DFT-LDA run on TaWTeS₃, freestanding sheet finished: calculated VBM–CBM gap = 0.00 eV
AM05 run on rock-salt NaBr(110) surface (Fm-3m), 4.2-Å-thick slab finished: calculated VBM–CBM gap = 4.39 eV; vs experiment: bulk NaBr (Fm-3m): band gap 7.1 eV
GGA-PBEsol run on PdNiSi2 (P21), (001) surface, 9.3 Å film finished: calculated VBM–CBM gap = 0.00 eV
r²SCAN run on W2Mo (C2/m), (100) surface, 9.5 Å film finished: calculated VBM–CBM gap = 0.00 eV
GGA-PBE run on ordered Sn₀.₂₅Si₀.₇₅(11-20) surface (R3m), H-terminated 8.1 Å slab finished: calculated VBM–CBM gap = 1.18 eV
r²SCAN run on ordered AlAs₀.₅P₀.₂₅Sb₀.₂₅ (Pm) finished: calculated VBM–CBM gap = 1.09 eV
GGA-PBEsol run on AgInSTe(11-20) surface (R3m), 5.9-Å-thick slab finished: calculated VBM–CBM gap = 0.00 eV
GGA-PBEsol run on Ti₂CoIrSb₂ (P-4m2) finished: calculated VBM–CBM gap = 0.87 eV
GGA-PBE run on InGaAsBi(11-20) surface (R3m), 11.0-Å-thick slab finished: calculated VBM–CBM gap = 0.41 eV
GGA-PBE run on PtAl, slab cut parallel to the (001) plane, roughly 10 Å in thickness, outermost Al sites occupied by Ga finished: calculated VBM–CBM gap = 0.00 eV
r²SCAN+rVV10 run on Ca₂TiRuO₆ (P4/mmm) finished: calculated VBM–CBM gap = 0.00 eV
GGA-PBE run on In₂AlSbAs₂(11-20) surface (P3m1), 4.4-Å-thick slab finished: calculated VBM–CBM gap = 1.52 eV
GGA-PBEsol run on CoCu (P-3m1), (10-10) surface, 6.5 Å film finished: calculated VBM–CBM gap = 0.00 eV
AM05 run on C (Fd-3m), (111) surface, 10.3 Å film, hydrogen-capped (remark: doubtful) finished: calculated VBM–CBM gap = 4.00 eV; vs experiment: bulk C (diamond, Fd-3m): band gap 5.5 eV (298 K)
GGA-PBE run on CoAuSi₄(11-20) surface (R-3m), 7.8-Å-thick slab finished: calculated VBM–CBM gap = 0.00 eV
GGA-PBEsol run on LaCoSi(100) surface (P4/nmm), 4.0-Å-thick slab (remark: doubtful: the gap is so narrow that the bands may be crossed or inverted) finished: calculated VBM–CBM gap = 0.08 eV